We ran r²SCAN+rVV10 on U2O3Br4 (C2/m) and found that its nearest neighbours (U–O) is 2.05 Å and its nearest neighbours (U–Br) is 2.66 Å.
When a self-trapped hole in La2O2(SO4) (C2/c) is calculated with r2SCAN, the trapping energy is 0.76 eV, the level above valence band is 2.12 eV and the distortion energy is 1.36 eV.
We ran r2SCAN on a (0001)-oriented HfN2Sc surface (R-3m) (top layer half a plane of Sc, then N) and found that its work function is 3.66 eV.
We ran r²SCAN+U+rVV10 on a (101)-oriented Cl5CoCs3 surface (I4/mcm) (top layer half a plane of Cl, then Cl and Cs) and found that its surface energy is 0.27 J/m².
We ran r2SCAN on the (101) surface of MnAl3 (I4/mmm) (ending in Al over Al and Mn) and found that its work function is 4.24 eV.
When a (110)-oriented O2Te surface (Ima2) (top layer O, then Te, from the bulk band edges) is calculated with r2SCAN, the ionization potential is 6.44 eV.
We ran r²SCAN+rVV10 on a (100)-oriented Ba2InLaTe5 surface (Cmc21) (top layer half a plane of Ba2InLaTe5, then Ba2InLaTe5, from the bulk band edges) and found that its ionization potential is 4.80 eV.
We ran r²SCAN with HSE06 band edges on a Ni-for-Ta substitution (Ni_Ta) in thoreaulite (O6SnTa2) (growth conditions most conducive to defect formation) and found that its formation energy with Fermi level at valence band top (charge -1) is 5.28 eV, its formation energy with Fermi level at valence band top (charge -2) is 5.36 eV and its formation energy with Fermi level at valence band top (charge -3) is 5.78 eV.
We ran r2SCAN on a (210)-oriented surface of hashemite (BaCrO4) (top layer O, then O and BaCrO2, from the bulk band edges) and found that its ionization potential is 8.01 eV.
We ran r2SCAN on a (101)-oriented F8SbY surface (P21/m) (top layer 2 F, then 2 F and F) and found that its calculated gap at face is 4.77 eV.
When a (131)-oriented Mg5NiO6 surface (C2/m) (top layer Mg5NiO6, then Mg5NiO6) is calculated with r²SCAN+U, the moment within spheres of topmost atoms (Ni) is 1.67 μB.
We ran HSE06 on a Nb-for-Ti substitution (Nb_Ti) in ordered inverse spinel O4TiZn2 (remark: further charges may be stable) and found that its transition level above valence band (+1/0) is 3.55 eV and its transition level below conduction band (+1/0) is 0.61 eV.
When a Te interstitial (Te_i) in sulvanite-type Cu3Te4V is calculated with r²SCAN+rVV10 with HSE06 band edges (remark: further charges may be stable), the emission width at 300 K (hole capture at charge -1) is 0.17 eV.
We ran r²SCAN with HSE06 band edges on a substitutional C atom (C_B) in α-B (Wyckoff site 18h, x = 0.12, y = 0.88, z = 0.39) (remark: further charges may be stable) and found that its unpaired electrons (charge +1) is 0.00 and its unpaired electrons (charge 0) is 1.
We ran HSE06 on a (010)-oriented α-Bi2Mo3O12 surface (top layer O, then 5 O, from the bulk band edges) and found that its ionization potential is 8.12 eV.
When a Ba-for-Rb substitution (Ba_Rb) in F6Na2RbTm (R3) is calculated with r²SCAN with HSE06 band edges (remark: further charges may be stable), the unpaired electrons (charge +1) is 0.00 and the unpaired electrons (charge 0) is 1.
We ran r²SCAN with HSE06 band edges on a Si vacancy (V_Si) in AsBePSi (I212121) (remark: further charges may be stable) and found that its unpaired electrons (charge +2) is 0.00, its unpaired electrons (charge +1) is 1 and its unpaired electrons (charge 0) is 0.00.
We ran r2SCAN on a (100)-oriented AuCu4Er surface (F-43m) (top layer half a plane of Cu, then Er) and found that its work function is 3.78 eV.
When a F-for-O substitution (F_O) in scheelite-type BaMoO4 (I41/a) is calculated with r²SCAN with HSE06 band edges, the emission width at 300 K (hole capture at charge 0) is 0.71 eV.
We ran r2SCAN on AsCoS (Pmn21) and found that its volume is 14.7 Å³ per atom. Experiment gives AsCoS (Pca21) a volume of 14.49 Å³/atom (diffraction).
When Mo on Se's site in 2H-MoSe2 (P63/mmc) is calculated with r²SCAN+rVV10 with HSE06 band edges, the zero phonon line (electron capture at charge +1) is 1.09 eV, the relaxation energy (electron capture at charge +1) is 0.08 eV, the emission peak if radiative (electron capture at charge +1) is 1.01 eV and the emission width at 300 K (electron capture at charge +1) is 0.15 eV.
We ran HSE06 on a (010)-oriented AlNbO4 surface (P2/c) (top layer 2 O, then Al, from the bulk band edges) and found that its electron affinity is 3.52 eV.
When a defect pair of a Be interstitial and an Al-for-Ga substitution (Be_i–Al_Ga) in GaN is calculated with HSE06 (remark: at or just beyond a band edge in HSE06), the transition level above valence band (+2/+1) is 3.26 eV and the transition level below conduction band (+2/+1) is -0.06 eV.
When CuAu-type GaInP2 is calculated with r2SCAN, the nearest neighbours (Ga–P) is 2.39 Å and the nearest neighbours (In–P) is 2.53 Å.